GGA-PBE run on AgCa3 [Pm-3m, no. 221] finished: volume = 32 Å3/atom
revPBE run on (100)-oriented Pd2CaAs2 surface [I4/mmm, no. 139], d_slab = 6.5 Å finished: WF = 3.7 eV
r²SCAN run on Cd2SSe [R-3m], neutral Se vacancy, 28-atom cell, from the pure elements finished: formation energy = 2.3 eV
MACE-MPA-0+D3(BJ) (machine-learned potential) run on ordered WS1.5Te0.5 [P3m1, no. 156], neutral Cu interstitial defect, 24-atom supercell, referenced to the pure elements finished: formation energy = 0.8 eV
GGA-PBE run on Lu [P63/mmc], (0001) surface, 10.7 Å film finished: specific surface energy = 1.2 J/m2
GGA-PBEsol run on ZnO [Imm2], N substituting for O, under -4.5% of biaxial strain in the (110) plane, 12.5% N (remark: doubtful) finished: total spin moment per cell = 0.492 Bohr magnetons, maximum atom-resolved spin moment = 0.179 Bohr magnetons
r²SCAN run on AlCuNb2 [Pmmm, no. 47], in-plane biaxial strain of +1%, (001)-oriented, i.e. {100} in the tetragonal setting finished: electronic DOS in a window of about ±0.4 eV centered on the Fermi energy = 0.596 states/eV per atom
r²SCAN run on Sn2CdBeP4 [I-4, no. 82] finished: unit cell dimension a = 5.637 Å, lattice parameter c = 11.35 Å, ρ_calc = 4.445 g cm⁻³, mean nearest-neighbour (NN) spacing = 2.335 Å, shortest interatomic contact = 2.216 Å
rSCAN run on SnSiC2 [P3m1], Al substituting for Si (site 1 of 3), 1 in 9 finished: calculated largest energy gap near the Fermi level = 1.226 eV, calculated highest occupied to lowest unoccupied eigenvalue gap = 0.000 eV
MACE-MPA-0 (machine-learned potential) run on ordered HgS0.5Se0.25Te0.25 [Cm, no. 8] finished: bulk modulus B = 40 GPa
SevenNet-l3i5 (machine-learned potential) run on (10-10)-oriented Zn2CuIrLu4 surface [R-3m, no. 166], d_slab = 5.5 Å finished: specific surface energy = 0.9 J/m2
r²SCAN run on (001)-oriented ordered Sn0.5Ge0.5O2 surface [P2_1/c, no. 14], d_slab = 10.2 Å finished: conduction band minimum below the vacuum level = 6.1 eV
DFT-LDA run on (110)-oriented Zr2HfN3 surface [I4/mmm, no. 139], d_slab = 9.2 Å (remark: doubtful: it includes the strain energy of another functional's geometry) finished: specific surface energy = 2.0 J/m2
PET-OMat-S (machine-learned potential) run on (110)-oriented tetragonal VLaO4 surface, d_slab = 5.3 Å finished: specific surface energy = 0.6 J/m2
GGA-PBEsol run on Ga4In2P5As [P1, no. 1], Hf dopant on an In site (next to 1 As and 3 P), 1 of 4 replaced finished: substitutional energy = 0.1 eV
HSEsol run on AlGa3N4 [Cm], (010) surface, 6.3 Å film finished: calculated minimum direct energy gap = 3.324 eV [experiment: AlGa3N4 (alloy, P63mc): band gap 3.95 eV (film, 106 nm, 300 K, spectroscopic ellipsometry)]
PBE+D3(BJ) run on ordered In0.4Al0.6As [C2, no. 5] finished: electron effective mass m* = 0.07 m₀
r²SCAN run on ordered Al0.25In0.75 [Pm-3m, no. 221] finished: heat of formation = 0.1 eV atom⁻¹
GGA-PBEsol run on ordered Bi2Te1.5S1.5, isolated sheet finished: heat of formation = -0.2 eV atom⁻¹
HSE run on ordered AlTe0.25Se0.25S0.5 [P3m1, no. 156], neutral Al monovacancy (site 1 of 4), 32-atom simulation cell (remark: doubtful) finished: total spin moment per cell = 1 Bohr magnetons
GGA-PBE run on (100)-oriented Co3PtPd2O6 surface [C2/m, no. 12], d_slab = 4.9 Å finished: electronic DOS in a window of about ±0.2 eV centered on the Fermi energy = 1.035 states/eV per atom
GGA-PBE run on NbTaCN [P3m1, no. 156], neutral N monovacancy, 36-atom simulation cell finished: electronic DOS in a window of about ±0.4 eV centered on the Fermi energy = 0.474 states/eV per atom
SevenNet-l3i5 (machine-learned potential) run on Ni3Co3Fe2 [P4mm, no. 99] finished: heat of formation = 0.0 eV atom⁻¹
GGA-PBE run on (100)-oriented IrWO4 surface [Cmmm, no. 65], d_slab = 9.9 Å finished: calculated VBM–CBM gap = 0.0 eV